Simulation summary

- Nb3Sb (space group Pm-3n): DFT (r2SCAN) volume 18.4 Å³/atom; vs lab value: volume 18.24 Å³/atom (diffraction)
- Zn2TeO5 (space group No. 15): hybrid DFT (HSE06) computed least direct gap 3.27 eV
- TlSe-type InGaSe2 (space group I4/mcm): r²SCAN+rVV10 plasma frequency along a 0.46 eV, plasma frequency along b 0.46 eV, plasma frequency along c 0.41 eV, highest plasma frequency of any direction 0.46 eV
- SrNb6O16 (space group No. 38): G0W0 with spin-orbit coupling computed band gap 3.29 eV